DFT results

monoclinic AcHO2 (space group P21), (1 0 0)-oriented surface, 8.5 Å thin film / HSE06 hybrid DFT / calculated min. direct gap: 4.523 eV
tetragonal MgHfZn (space group P4/nmm) / rev-vdW-DF2 (remark: doubtful: it includes the strain energy of another functional's geometry) / heat of formation: -0.11 eV/atom
monoclinic Co5Ni4Ag3 (space group Cm) / GGA-PBEsol / theoretical density: 9.800 g cm⁻³ / average nearest-neighbor distance: 2.430 Å / cell parameter a: 9.345 Å / cell length b: 2.582 Å / lattice parameter c: 12.62 Å / β angle of the conventional unit cell: 108.4 degrees
Nb5Sn (space group Cmmm), (100) surface, 6.9 Å film / r2SCAN meta-GGA / N(E) within ~0.2 eV of EF: 1.025 states/eV per atom
Ta3Ti2V2C7 (space group R-3m), F substituting for C (next to 6 Ta), 4.76% F / r2SCAN meta-GGA / N(E) within ~0.4 eV of EF: 0.314 states/eV per atom
B-V2O5 (space group C2/c), N substituting for O (site 1 of 3), 10% N / HSE06 hybrid DFT (remark: doubtful: the cells may differ in a second way, such as a distortion that only some of them made, so their differences needn't come from the stated change) / calculated widest gap in the density of states around EF: 1.198 eV / calculated electronic gap between occupied and empty levels: 1.198 eV [measured: undoped V2O5 (orthorhombic alpha-V2O5, Pmmn): optical gap = 2.47 eV (powder, UV-Vis absorption)]
CrCuMn2O4F4 (space group Immm) / BEEF-vdW / N(E) within ~0.4 eV of EF: 0.453 states/eV per atom / spin polarization near the Fermi level: 49.09 % / maximum spin magnetic moment on a single atom: 3.618 μ_B
MgPtCu4 (space group F-43m) / r2SCAN+SOC / N(E) within ~0.4 eV of EF: 0.351 states/eV per atom